DFT results

Sr-Au compound SrAu5 (F-43m); HSE06; enthalpy of formation -0.41 eV per atom
CdZnGeS4 (I-4); PET-OMat-S+D3(BJ) (machine-learned potential) (remark: without LO-TO splitting); ω_max(Γ) 386 1/cm
Cs2K3NaH4Cl2 (C2); PBEsol; bulk elastic modulus 13 GPa
L10 VIr (P4/mmm), +5.4% shear strain between [110] and [001]; HSE06; calculated bandgap energy 0.00 eV
ordered AlAs0.25Sb0.75 (Amm2); MS-PBEl; enthalpy of formation -0.26 eV per atom
InAsO4 (C2221); HSE06+BSE; E_b^exc of the direct-exciton ground state 0.752 eV; RI at 589 nm (incl. excitons) 1.874
BaS2 (Immm); N12; wavenumber of the lowest-lying optical phonon at the Brillouin zone centre (negative if imaginary) 97.76 1/cm
ordered In0.75Al0.25Sb (R3m); HSE06; V/N 33.6 A^3/atom
RbTlSe (rubidium thallium selenide) (R3m); PBEsol; ε_s 9.8
NaHgInBr6 (P312); r2SCAN; ε_s 10.0
MgAg2SiS4 (I-42m); LDA (remark: doubtful: it includes the strain energy of another functional's geometry); enthalpy of formation -0.70 eV per atom
ScAlWO6 (scandium aluminum tungsten oxide) (P-31c); r2SCAN (remark: without LO-TO splitting); ω_max(Γ) 829 1/cm
AgCuCo2O4 (P-6m2), on the lattice of AgCuFe2O4; PBEsol; calculated smallest valence-to-conduction band gap at the same k-point 0.354 eV
Ti4InO2S (P-6m2); SevenNet-l3i5 (machine-learned potential); Voigt–Reuss–Hill shear modulus 49.29 GPa; polycrystalline Young's modulus (Hill) 134.4 GPa; elastic constant C11 202.2 GPa; elastic constant C12 120.4 GPa; elastic constant C13 146.4 GPa; elastic constant C33 293.9 GPa
VW2Mo5 (I4/mmm); HSE06; elastic constant C33 523.7 GPa; elastic constant C44 106.2 GPa; Poisson's ratio (Voigt–Reuss–Hill average) 0.303; longitudinal wave velocity of the polycrystalline aggregate 6.142 km s⁻¹; transverse wave speed c_T in a polycrystalline solid 3.265 km s⁻¹; elastic-constant Debye temperature T_D 438.4 K
Hf3ZrCN3 (Pm-3m), +1.6% biaxial strain in the (110) plane, other dimensions held; vdW-DF-cx; DOS within ~0.2 eV of E_F 0.290 states/eV per atom
Y-Cu-Ga compound YCu3Ga2 (Cmmm); HSE06; V/N 15.9 A^3/atom
AlB2PAs2 (Imm2), [010] axis strained uniaxially by +1%; PBEsol; strain energy 1.011 meV atom⁻¹; stress along the uniaxial loading direction (positive for tension) 2.098 GPa
Ba4FeCoO6 (barium iron cobalt oxide) (C2/m); r2SCAN; mean Fe–neighbor distance (4 nearest neighbors) 1.982 Å; mean Co–neighbor distance (4 nearest neighbors) 1.950 Å
Nb3Mo3N4 (niobium molybdenum nitride) (P4mm); MS0; DOS within ~0.2 eV of E_F 0.359 states/eV per atom
Co-Fe-Sn compound Co2FeSn (P4/mmm); RPA@PBEsol (remark: doubtful: it includes the strain energy of another functional's geometry); enthalpy of formation 0.00 eV per atom
BaTlSe6I (P-6m2); HSE06; V/N 36.8 A^3/atom
Zr3N4 (zirconium nitride) (R-3m), +0.8% isotropic strain within the (0001) plane; LDA; strain energy 2.205 meV atom⁻¹; direction-averaged in-plane stress σ_ip (positive for tension) 3.671 GPa
Sb2S2Te (R3m); HSE06+D3(BJ) (remark: doubtful: it includes the strain energy of another functional's geometry); enthalpy of formation -0.23 eV per atom
CsNdO2 (R-3m), at 8 GPa; vdW-DF2 (remark: doubtful: the cell isn't fully relaxed); calculated bandgap energy 0.83 eV
ordered Ge0.5Si3.5C (R3m); r2SCAN; enthalpy of formation 0.32 eV per atom
Mn4InAl (Cmmm); r²SCAN+rVV10; DOS within ~0.2 eV of E_F 0.917 states/eV per atom
SnCdSeTe (P63mc); LDA; calculated smallest valence-to-conduction band gap at the same k-point 0.538 eV
W2S3O3 (C2/m); r2SCAN; ⟨d_NN⟩ for O 1.901 Å; ⟨d_NN⟩ for S 2.183 Å
PbSi3Ge8 (P1); PET-OMat-S (machine-learned potential); V/N 24.2 A^3/atom
GaN (R3m), at 7.5 GPa; PBEsol; V/N 11.0 A^3/atom; vs measured: GaN (P63mc) at ambient pressure: volume 11.52 Å³/atom (diffraction)
Mg-Ti-Au-Pt compound MgTiAuPt (F-43m); PBEsol+DMFT; maximum long-time d-shell magnetic moment in the paramagnetic phase 0.250 Bohr magnetons; maximum equal-time d-shell moment 1.644 Bohr magnetons; quasiparticle mass enhancement 1.187